Computed values

DFT-LDA predicts that Ti2MoWC2 (P3m1) (superlattice with 1/1 periodicity) has an average volume per atom of 12.1 Å^3/atom. DFT (PBE) gives LaCoNiGe2 (P4/nmm) (superlattice with 1/1 periodicity) an average volume per atom of 17.5 Å^3/atom. PET-OMat-S (machine-learned potential) gives GaAlNAs (P3m1) an average volume per atom of 17.0 Å^3/atom. PET-OMat-S (machine-learned potential) predicts that CoPt (P4/nmm) (superlattice with 2/2 periodicity) has an average volume per atom of 13.4 Å^3/atom. Measurements on CoPt (P4/mmm) find a volume of 13.34 Å³/atom (diffraction). DFT-LDA gives Co2Ni2GeSi3 (Pm) an average volume per atom of 11.6 Å^3/atom. DFT (PBE) predicts that rubidium tin tribromide (RbSnBr3) (Pm-3m) has an average volume per atom of 40.1 Å^3/atom. PW91 predicts that fcc iridium (Fm-3m) has an average volume per atom of 14.5 Å^3/atom. Experimentally, it has a volume of 14.15 Å³/atom (diffraction). DFT (PBEsol) gives KLaHfSnO6 (P4/mmm) (superlattice with 2/2 periodicity) an average volume per atom of 13.5 Å^3/atom. DFT (PBE) gives Ti2CoCu (P4/nmm) an average volume per atom of 14.0 Å^3/atom. PET-MAD-S 1.6 (machine-learned potential) gives ordered Ga0.75Al0.25As (Amm2) an average volume per atom of 22.8 Å^3/atom. CHGNet 0.3.0 (machine-learned potential) predicts that ordered CdTe0.5Se0.5 (P4/mmm) (superlattice with 1/1 periodicity) has an average volume per atom of 26.6 Å^3/atom. PBE+D3(BJ) predicts that WMoSeSTe2 (P3m1) (superlattice with 1/1 periodicity) has an average volume per atom of 21.1 Å^3/atom. r2SCAN+rVV10 predicts that 1T-hafnium(IV) sulfide has an average volume per atom of 22.3 Å^3/atom. DFT (PBEsol) gives Mo2PtAg (Pmm2) an average volume per atom of 15.3 Å^3/atom. SevenNet-0+D3(BJ) (machine-learned potential) gives sodium metatantalate (NaTaO3) (Amm2) (remark: doubtful) an average volume per atom of 12.5 Å^3/atom. Measurements on NaTaO3 (Pnma) find a volume of 11.74 Å³/atom (diffraction). DFT (PBE) gives LaYO3 (P-3m1) (2 + 2 superlattice) an average volume per atom of 15.2 Å^3/atom. PET-MAD-S 1.6 (machine-learned potential) predicts that CsSnICl2 (P4/mmm) has an average volume per atom of 38.9 Å^3/atom. r2SCAN meta-GGA predicts that Al2LaSbO6 (P4/mmm) (2 + 2 superlattice) has an average volume per atom of 10.6 Å^3/atom. PET-OMAD-S (machine-learned potential) predicts that BST 50/50 (BaSrTi2O6) (R-3m) (superlattice with 2/2 periodicity) has an average volume per atom of 12.2 Å^3/atom. PET-OMat-S (machine-learned potential) predicts that Li2TaNbO6 (R3) (superlattice with 1/1 periodicity) has an average volume per atom of 10.9 Å^3/atom. SevenNet-l3i5 (machine-learned potential) gives SrCaScReO6 (R-3m) (superlattice with 2/2 periodicity) an average volume per atom of 13.1 Å^3/atom. DFT (PBE) predicts that ordered HgTe0.5Se0.5 (P3m1) (superlattice with 4/4 periodicity) has an average volume per atom of 33.8 Å^3/atom. DFT (PBEsol) predicts that ZrNbTi2Ge4 (P2/m) (superlattice with 2/2 periodicity) has an average volume per atom of 16.7 Å^3/atom. r2SCAN meta-GGA gives CoNiAsP (P3m1) (superlattice with 1/1 periodicity) an average volume per atom of 12.9 Å^3/atom. DFT (PBEsol) gives Rh2SiGe (Pmc21) (3 + 3 superlattice) an average volume per atom of 14.2 Å^3/atom. DFT (PBE) gives TaNbAsP (Imm2) an average volume per atom of 16.9 Å^3/atom. DFT (PBE) predicts that ordered Mo0.5W0.5N (P-3m1) (superlattice with 1/1 periodicity) has an average volume per atom of 10.1 Å^3/atom. PET-MAD-S 1.6+D3(BJ) (machine-learned potential) predicts that Al2AsPS4Se4 (P2) (superlattice with 1/1 periodicity) has an average volume per atom of 26.3 Å^3/atom. PET-OMat-S (machine-learned potential) gives CoNiAgCuSn4 (Pm) (superlattice with 2/2 periodicity) an average volume per atom of 19.3 Å^3/atom. DFT-LDA predicts that AuNiPdSn (P3m1) has an average volume per atom of 17.2 Å^3/atom. DFT (PBEsol) predicts that Ti4Ta2AlCrC4 (P-6m2) (superlattice with 1/1 periodicity) has an average volume per atom of 12.5 Å^3/atom. DFT-LDA gives Si2N2O (Cmc21) an average volume per atom of 11.8 Å^3/atom. Experimentally, it has a volume of 11.81 Å³/atom (diffraction).